DFT results

At the DFT-r2SCAN level, RaRu2O6 (P-31m) shows a maximum on-site magnetic moment of 1.38 μB and a magnetisation μ0M of 0.00 T. According to DFT-PBE, solid hydrogen peroxide (H2O2) (No. 92) (compare: mixture) has a PBE band gap of 4.60 eV. According to r2SCAN+rVV10, orthorhombic SrAlON (No. 24) has a crystallographic density Dx of 4.34 g/cm^3 and a cohesive energy per atom of 5.51 eV atom⁻¹. According to r2SCAN+rVV10, tetragonal Sr2SbI (No. 141) has a crystallographic density Dx of 4.56 g/cm^3, an energy relative to competing phases of 12 meV atom⁻¹ and a cohesive energy per atom of 3.61 eV atom⁻¹. At the DFT-PBE level, monoclinic Li4NiMoO6 (No. 5) shows a crystallographic density Dx of 4.31 g/cm^3 and a cohesive energy per atom of 4.87 eV atom⁻¹. At the the RPA on the volume (on PBEsol's orbitals) level, orthorhombic Na2PtO3 (No. 70) shows an equilibrium volume V0 within the random phase approximation (RPA) of 11.20 Å³/atom. Experimentally, it has a volume of 11.17 Å³/atom (diffraction). According to DFT-r2SCAN, orthorhombic BaCuFeS3 (No. 20) has a heat of formation of -1.19 eV atom⁻¹. At the DFT-r2SCAN level, the cubic HfZn(2 1 1) surface (No. 221) shows a surface energy of 2.05 J/m^2.